Calculated properties

O8 Pd1 Rb1 Ru2 in #12 by HSE06 hybrid DFT → calculated Eg 1.14 eV
Cd1 Er1 Ga1 in #189 by r2SCAN meta-GGA → wavelength of the dip in reflectivity 560 nm, dip reflectivity R_dip 54 %
La3Pt4Si4 in Immm by r2SCAN meta-GGA → lanthanum 5d occupation number per atom 2.1, centre of gravity of the occupied La 5d states with respect to the Fermi energy -2.74 eV, lanthanum 4f occupation number per atom 0.2, centre of gravity of the occupied La 4f states with respect to the Fermi energy -2.12 eV, platinum 5d occupation number per atom 8.9, centre of gravity of the occupied Pt 5d states with respect to the Fermi energy -3.92 eV
V3Br7Cl in P3m1 by r2SCAN+U+rVV10 → average volume per atom 26.0 Å3/atom
Se1 Te2 in #164 by r2SCAN+rVV10 → average Bader volume per Te atom 28.9 Å3, average Bader volume per Se atom 27.1 Å3
Cl6 Rb2 Sn1 Tl2 in #12 by HSE06 hybrid DFT → calculated Eg 3.56 eV
K3Mg2SbO6 in C2/m by r2SCAN meta-GGA → electron effective mass in a direction tilted 5 degrees from the a axis 0.40 m_0, b-axis electron effective mass 0.41 m_0, effective mass of electrons at an angle of 5° to the normal of the ab plane 0.51 m_0
Al1 Ga1 Pt2 Zn4 in #187 by r2SCAN meta-GGA → PDOS(EF) of platinum 5d orbitals per eV per atom of Pt 0.11, PDOS(EF) of zinc 3d orbitals per eV per atom of Zn 0.007, PDOS(EF) of gallium 4s orbitals per eV per atom of Ga 0.051, PDOS(EF) of gallium 4p orbitals per eV per atom of Ga 0.39, PDOS(EF) of aluminum 3p orbitals per eV per atom of Al 0.39
Al2 Cu1 Ga1 Hf3 Rh2 in #38 by r2SCAN meta-GGA → electric field gradient (EFG) Vzz at gallium nuclei -5.15 ×10²¹ V/m², Ga-site field-gradient asymmetry parameter 0.94, size of the Ga NMR quadrupolar coupling CQ 21.3 MHz, highest zero-field quadrupole resonance frequency of the Ga nuclei 12.1 MHz, electric field gradient (EFG) Vzz at aluminum nuclei -1.68 ×10²¹ V/m², Al-site field-gradient asymmetry parameter 0.94
TaAu3Zn2 in P4/mmm by r2SCAN meta-GGA → unscreened intraband plasma energy 6.79 eV, smallest principal Drude plasma energy ħω_p 5.12 eV, lowest plasmon energy 12.53 eV, localized surface plasmon resonance quality factor −ε1/ε2 at 633 nm 0.78, total solar absorptance of an opaque surface 30 %, luminous transmittance T_lum for a 10 nm thin film 36 %
Fe1 Ni1 in #194 by r2SCAN meta-GGA → net magnetic moment μ 1.76 μB per atom; vs experiment: Fe0.5Ni0.5 (alloy, Fm-3m): saturation moment per atom 1.65 μB (magnetisation)
Ba2SrZn9 in R-3m by r2SCAN meta-GGA → L* value 80, color coordinate a* 1, CIE b* -2, chroma C* 2
Co7 Ni2 Zr3 in #166 by r2SCAN meta-GGA → average Bader volume per Zr atom 13.7 Å3, average Bader volume per Co atom 13.4 Å3, average Bader volume per Ni atom 12.7 Å3
NaCeMnS3 in Pnma by r2SCAN meta-GGA → minimum manganese–sulfur bond distance d_min 2.34 Å, minimum cerium–sulfur bond distance d_min 2.86 Å, minimum sodium–sulfur bond distance d_min 2.89 Å
B8 Ca1 H4 O15 in #4 by r2SCAN meta-GGA → modulus of rigidity (G) 28.5 GPa, Young's modulus of elasticity 67.5 GPa, lateral contraction ratio ν 0.18, crystal density 2.14 g/cc, modulus of hydrostatic compression 29.7 GPa, elastic anisotropy index Aᵁ 3.8
Ag1 La2 Sn1 in #225 by r2SCAN meta-GGA → average Bader volume per La atom 25.6 Å3, average Bader volume per Ag atom 29.4 Å3, average Bader volume per Sn atom 38.0 Å3
Ca1 Ir2 Ti1 in #123 by r2SCAN meta-GGA → minimum titanium–iridium bond distance d_min 2.63 Å, minimum calcium–iridium bond distance d_min 3.04 Å
C2H6MgO6 in #61 by r2SCAN+rVV10 → electric field gradient (EFG) Vzz at magnesium nuclei -0.46 ×10²¹ V/m², Mg-site field-gradient asymmetry parameter 0.79, size of the Mg NMR quadrupolar coupling CQ 2.23 MHz, highest zero-field quadrupole resonance frequency of the Mg nuclei 0.611 MHz, electric field gradient (EFG) Vzz at carbon nuclei 4.44 ×10²¹ V/m², C-site field-gradient asymmetry parameter 0.49
Co1 Ni1 Se4 in #12 by r2SCAN+rVV10 → interband contribution to ε2 at 3 eV 11, interband contribution to ε2 at 5 eV 5.9
Al5 Cu1 Zr1 in #123 by r2SCAN meta-GGA → heat of formation -0.30 eV atom⁻¹
La2MnAgC in P4/mmm by r2SCAN meta-GGA → average Bader volume per La atom 23.4 Å3, average Bader volume per Mn atom 18.9 Å3, average Bader volume per Ag atom 31.6 Å3, average Bader volume per C atom 15.8 Å3
Ca1 Ni7 O12 in #204 by HSE06 hybrid DFT → magnitude of the largest Ni magnetic moment within atomic spheres 1.00 Bohr magnetons, magnitude of the largest O magnetic moment within atomic spheres 0.11 Bohr magnetons
Al1 V1 W2 in #131 by r2SCAN meta-GGA → average volume per atom 14.8 Å3/atom
V6NiSi in Pm-3 by r2SCAN meta-GGA → unscreened intraband plasma energy 3.19 eV, lowest plasmon energy 19.44 eV, localized surface plasmon resonance quality factor −ε1/ε2 at 633 nm 0.33, total solar absorptance of an opaque surface 33 %, luminous transmittance T_lum for a 10 nm thin film 15 %, average interband ε₂ between 800 and 2500 nm 65